Simulation summary

MnFeAl$_{3}$ (Cmcm) by PET-OMat-S (machine-learned potential) => highest Gamma-point phonon wavenumber of the calculated cell 389.9 cm-1, ΔH$_{mix}$ relative to Fe$_{2}$Al$_{3}$ (I4/mmm) and Mn$_{2}$Al$_{3}$ (I4/mmm) 24.55 meV/atom
Y$_{5}$Ge (C2/m) by r²SCAN => enthalpy of formation -0.19 eV atom⁻¹
Mg3AlGaSe6 (R3m), +1.5% uniaxial strain along [1-100] by rVV10 => lowest ω$_{opt}$(Γ) (< 0 if imaginary) 21.14 cm-1
Ag$_{2}$SiS$_{3}$ (Cc) by GGA-PBEsol => enthalpy of formation -0.38 eV atom⁻¹
GeO2 (C2/c) by GGA-PBEsol => cell volume per atom 13.5 A^3/atom; vs experimental value: GeO2 (P42/mnm): volume = 9.20 Å³/atom (diffraction)
MnFe$_{2}$In (Fm$\bar{3}$m) by PBEsol+DMFT => largest long-lived d-shell local moment in the paramagnetic state 2.902 Bohr magnetons, max. d-shell μ$_{inst}$ 3.212 Bohr magnetons
LiLaO$_{2}$ (R$\bar{3}$m) by GGA-PBEsol (remark: without LO-TO splitting) => highest Γ-point phonon frequency 769 cm-1
MgSnPAs (Cc) by PBEsol+SOC => computed E$_{g}$ 0.79 eV
Hg$_{3}$ZnS$_{2}$Te$_{2}$ (Pmm2), ε$_{biax}$ = +2.4% in the (001) plane by r2SCAN+D3(BJ) => cell volume per atom 28.5 A^3/atom
Y$_{6}$WO$_{12}$ (R$\bar{3}$), +3% (11$\bar{2}$0) biaxial strain, out-of-plane dimension fixed by GGA-PBEsol (remark: without LO-TO splitting) => highest Γ-point phonon frequency 741 cm-1
AgSiSb (R3m) by GGA-PBEsol => computed E$_{g}$ 0.27 eV
Zn$_{3}$HgSe$_{4}$ (P$\bar{4}$3m) by Stillinger-Weber (force field) => cell volume per atom 24.0 A^3/atom
MgZnO$_{2}$ (P$\bar{6}$m2), pressurized to 3 GPa by GGA-PBEsol => unit-cell edge length a 3.453 Å, c-axis length 4.252 Å, mass per unit volume 4.604 g/cm³, mean nearest-neighbour distance 1.993 Å, minimum first-shell distance around O 1.993 Å, maximum first-shell bond length around oxygen 2.126 Å
RuAuZn$_{2}$ (Fm$\bar{3}$m), in the RuCuZn$_{2}$ lattice by r²SCAN => intrinsic resistivity at 300 K 3.5 uOhm cm
CaCdAgIn (F$\bar{4}$3m) by r²SCAN => density of states N(E) averaged over approximately E$_{F}$ ± 0.2 eV 0.303 states/eV per atom, mean Fermi velocity ⟨v$_{F}$⟩ 9.482 10⁵ m/s
Hg$_{2}$STe (P$\bar{4}$m2) by CHGNet 0.3.0 (machine-learned potential) => cell volume per atom 31.6 A^3/atom
Al$_{3}$GaPAsSb$_{2}$ (Amm2) by r²SCAN => CBM effective mass 0.13 mₑ
MgTiPt6 (P4/mmm) by SevenNet-0 (machine-learned potential) => Voigt–Reuss–Hill shear modulus 48.54 GPa, Young's modulus (Voigt–Reuss–Hill average) 133.9 GPa, elastic constant C$_{11}$ 240.6 GPa, elastic constant C$_{12}$ 158.9 GPa, elastic constant C$_{13}$ 157.9 GPa, elastic constant C$_{33}$ 232.1 GPa
Nb5Ni (P4/mmm) by PET-OMat-S (machine-learned potential) => B$_{0}$ 175 GPa
Co4Ni2Al3In3 (I4/mmm) by PET-OMat-S (machine-learned potential) => Voigt–Reuss–Hill shear modulus 34.93 GPa, Young's modulus (Voigt–Reuss–Hill average) 96.83 GPa, highest Gamma-point phonon wavenumber of the calculated cell 274.9 cm-1, ΔH$_{mix}$ relative to Co$_{2}$NiAl$_{3}$ (P4/mmm) and Co$_{2}$NiIn$_{3}$ (P4/mmm) 84.34 meV/atom, Poisson's ratio ν$_{H}$ in the Hill approximation 0.386, longitudinal wave speed c$_{L}$ in a polycrystal 4.879 km s⁻¹
Mo$_{2}$Cu (I4/mmm), in the Mo$_{2}$Al lattice by r²SCAN => basal-plane ρλ 6.848 10⁻¹⁶ Ω m², product of resistivity and electron mean free path along the c direction 11.11 10⁻¹⁶ Ω m²
Hg$_{5}$SeTe$_{4}$ (I$\bar{4}$) by PET-OMAD-S (machine-learned potential) => Voigt–Reuss–Hill shear modulus 11.70 GPa, Young's modulus (Voigt–Reuss–Hill average) 32.09 GPa, elastic constant C$_{11}$ 54.06 GPa, elastic constant C$_{12}$ 33.32 GPa, elastic constant C$_{13}$ 37.28 GPa, elastic constant C$_{33}$ 49.26 GPa
Zr$_{3}$N$_{2}$ (R$\bar{3}$c) by GGA-PBEsol => enthalpy of formation -1.59 eV atom⁻¹
LuScAs$_{2}$O$_{8}$ (I$\bar{4}$m2), [001]–[100] shear strain: +3% by r²SCAN (remark: doubtful: two programs disagree under PBEsol) => minimum first-shell distance around As 1.676 Å, maximum first-shell bond length around arsenic 1.693 Å